Computed values

Compound & Space group & System & observed & Theory & Remark & Result \\
\hline
Ge2C3 & R-3m & at 4.5 GPa & - & GFN1-xTB (tight binding) & - & N(E) within ~0.2 eV of E$_F$ 0.191 states/eV per atom \\
h-TiAl$_2$ & - & +2% strain along the [010] axis, no transverse cell relaxation & - & PBEsol & - & N(E) within ~0.2 eV of E$_F$ 0.459 states/eV per atom \\
AlB2-type LuB$_2$ & - & -1.5% (0001) biaxial strain, out-of-plane dimension fixed & - & AM05 & - & N(E) within ~0.2 eV of E$_F$ 0.300 states/eV per atom; ⟨v$_F$⟩ 6.907 10⁵ m/s \\
Mn2Sb2Y & P-3m1 & - & - & PBE & - & N(E) within ~0.2 eV of E$_F$ 0.631 states/eV per atom; max. atomic spin moment m$_s$ 3.350 μ_B \\
CoNi$_2$Ge$_6$ & I4/mmm, tetragonal & with the lattice vectors of CoNi$_2$Si$_6$ & - & PBE & - & N(E) within ~0.2 eV of E$_F$ 0.252 states/eV per atom \\
Sr$_2$BiTaO$_6$ & P4/mmm, tetragonal & - & - & PW91 & - & N(E) within ~0.2 eV of E$_F$ 0.087 states/eV per atom \\
δ-WN & P-6m2 & +2% biaxial strain in the (0001) plane & - & r2SCAN & - & N(E) within ~0.2 eV of E$_F$ 0.511 states/eV per atom; ⟨v$_F$⟩ 6.970 10⁵ m/s \\
Li4Mg & C2/m & +3% biaxial strain in the (001) plane & - & PBEsol & - & N(E) within ~0.2 eV of E$_F$ 0.503 states/eV per atom; energy relative to the unstrained structure 3.559 meV atom⁻¹; average of the two in-plane principal stresses (tension taken as positive) 1.066 GPa \\
Ir2NiSi6 & Immm & - & - & SCAN & - & N(E) within ~0.2 eV of E$_F$ 0.244 states/eV per atom \\
FePdNi$_2$ & R3m, rhombohedral & -3% strain applied along the [0001] axis & - & r2SCAN & - & N(E) within ~0.2 eV of E$_F$ 1.021 states/eV per atom; ⟨v$_F$⟩ 3.079 10⁵ m/s; spin polarization around the Fermi energy -72.73 %; max. atomic spin moment m$_s$ 3.048 μ_B; energy relative to the unstrained structure 10.12 meV atom⁻¹; uniaxial stress (tension positive) -8.465 GPa \\
Hf3ZrCAs3 & Amm2 & - & - & PBEsol & - & N(E) within ~0.2 eV of E$_F$ 0.379 states/eV per atom \\
Ni2CoAl & P3m1 & at 2.5 GPa & - & BLYP & - & N(E) within ~0.2 eV of E$_F$ 1.099 states/eV per atom; ⟨v$_F$⟩ 2.259 10⁵ m/s; spin polarization around the Fermi energy -43.02 %; max. atomic spin moment m$_s$ 1.132 μ_B \\
MoSb & P6$_3$/mmc, hexagonal & - & - & PBEsol & - & N(E) within ~0.2 eV of E$_F$ 0.678 states/eV per atom; ⟨v$_F$⟩ 3.910 10⁵ m/s \\
Ag3Cu3Sn2 & P-6m2 & +2.4% uniaxial strain along [1-100] & - & r2SCAN & - & N(E) within ~0.2 eV of E$_F$ 0.252 states/eV per atom; energy relative to the unstrained structure 2.448 meV atom⁻¹; uniaxial stress (tension positive) 1.865 GPa \\
HfWN$_2$ & P$\bar{6}$m2, hexagonal & -2.4% strain along the [0001] axis, no transverse cell relaxation & - & revPBE & - & N(E) within ~0.2 eV of E$_F$ 0.358 states/eV per atom \\
AlO6TiY2 & P4/mmm & - & - & PBEsol & - & N(E) within ~0.2 eV of E$_F$ 0.360 states/eV per atom; spin polarization around the Fermi energy 32.37 %; max. atomic spin moment m$_s$ 0.326 μ_B \\
GaAl7 & P4/mmm & - & - & r2SCAN & doubtful & N(E) within ~0.2 eV of E$_F$ 0.348 states/eV per atom \\
AgSb & P63/mmc & - & - & r2SCAN & - & N(E) within ~0.2 eV of E$_F$ 0.412 states/eV per atom; ⟨v$_F$⟩ 8.229 10⁵ m/s \\
Ba2NbSnO6 & Fm-3m & at 6 GPa & - & r2SCAN & - & N(E) within ~0.2 eV of E$_F$ 0.798 states/eV per atom \\
BaCaRu$_2$O$_6$ & Imm2, orthorhombic & with the lattice vectors of BaSrRu$_2$O$_6$ & - & r2SCAN & - & N(E) within ~0.2 eV of E$_F$ 0.255 states/eV per atom; spin polarization around the Fermi energy -99.14 %; max. atomic spin moment m$_s$ 1.089 μ_B \\
MnFeSi & P63/mmc & on the lattice of MnFeGe & - & r2SCAN & - & N(E) within ~0.2 eV of E$_F$ 0.967 states/eV per atom; spin polarization around the Fermi energy -63.83 %; max. atomic spin moment m$_s$ 3.285 μ_B \\
Gd2Co2AlAs & P4mm & - & - & WC & - & N(E) within ~0.2 eV of E$_F$ 0.879 states/eV per atom; spin polarization around the Fermi energy 32.73 %; max. atomic spin moment m$_s$ 7.005 μ_B \\
AlSb & Cmcm & - & AlSb (F-43m): shear modulus = 31.9 GPa, Young's modulus = 83 GPa (polycrystal, 298 K) & PBE & - & N(E) within ~0.2 eV of E$_F$ 0.396 states/eV per atom; Voigt–Reuss–Hill shear modulus 25.73 GPa; Young's modulus (Voigt–Reuss–Hill average) 64.31 GPa; total energy per atom referenced to the zinc-blende (B3) structure 191.4 meV atom⁻¹ \\
AuCuSn$_2$ & Pnnm, orthorhombic & +2% strain applied along the [010] axis & - & r2SCAN & - & N(E) within ~0.2 eV of E$_F$ 0.312 states/eV per atom \\